We ran PBEsol on CrSeO4 (C2/c) and found that its effective mass of electrons is 0.73 m_0.

When Sc2TaBiN4 (P-6m2) (+3% uniaxial strain along [1-100]) is calculated with PBE, the a is 3.254 Å, the unit cell dimension c is 11.17 Å, the mass per unit volume is 8.858 g/cm³, the mean nearest-neighbour distance is 2.260 Å, the min. Ta–1NN distance is 2.241 Å and the longest Ta bond length in the first coordination shell is 2.312 Å.

When SrCl2 (Pnnm) is calculated with PBEsol, the mass per unit volume is 2.691 g/cm³, the mean nearest-neighbour distance is 2.872 Å, the a is 6.629 Å, the b-axis lattice constant is 6.645 Å, the unit cell dimension c is 4.442 Å and the ⟨d⟩ from the Sr site to its 6 NNs is 2.876 Å. Measurements on SrCl2 (cubic, Fm-3m) find a density of 3.052 g/cm³ (298 K).

When ordered ZnSe0.5Te0.5 (P3m1) is calculated with PET-OMat-S (machine-learned potential) (remark: without LO-TO splitting), the highest-frequency Γ mode without LO–TO splitting is 196 cm^-1.

We ran PBEsol on NaHgBr2 (R-3m) (on the lattice of NaAuBr2) and found that its density of electronic states g(E) within roughly 0.2 eV on either side of the Fermi level is 0.783 states/eV per atom and its Fermi-surface average of v_F is 2.492 10⁵ m/s.

We ran r²SCAN on L12 ScPt3 (remark: doubtful: it includes the strain energy of another functional's geometry) and found that its formation energy per atom is -1.12 eV atom⁻¹. In experiments on it, the formation enthalpy is -380 kJ/mol.

When L12 Pd3Au (+2% biaxial strain in the (110) plane, other dimensions held) is calculated with r²SCAN, the lowest zone-center optical phonon frequency (negative if imaginary) is 107.0 cm^-1.

We ran HSE06@PBE on a sheet of MoO3 (+2.4% biaxial strain in its plane) and found that its EA is 6.11 eV.

We ran r2SCAN+rVV10 on Pb2NbZrO6 (P4/mmm) and found that its density of electronic states g(E) within roughly 0.2 eV on either side of the Fermi level is 0.375 states/eV per atom.

We ran PBE+U on K2NiAlF7 (Imma) and found that its a is 7.489 Å, its b-axis lattice constant is 10.40 Å and its unit cell dimension c is 7.894 Å.

When Ta5Nb (P2/m) (+1.5% biaxial strain in the (001) plane) is calculated with r2SCAN+rVV10, the density of electronic states g(E) within roughly 0.2 eV on either side of the Fermi level is 1.264 states/eV per atom.

When LuMnNi4In2 (R-3m) is calculated with PET-OMat-S (machine-learned potential), the bulk modulus B_0 is 113 GPa.

We ran PBE on cubic perovskite KBiO3 and found that its lowest zone-center optical phonon frequency (negative if imaginary) is 118.0 cm^-1.

We ran r²SCAN on Nb4VCr2N7 (C2/m) and found that its magnetization M is 0.46 μB/atom.

We ran MACE-MPA-0 (machine-learned potential) on In2GaAlSb4 (Pmm2) and found that its cell volume per atom is 32.8 Å^3/atom.

We ran LDA on Ta2WC3 (Cmcm) (remark: doubtful: it includes the strain energy of another functional's geometry) and found that its formation energy per atom is -0.37 eV atom⁻¹.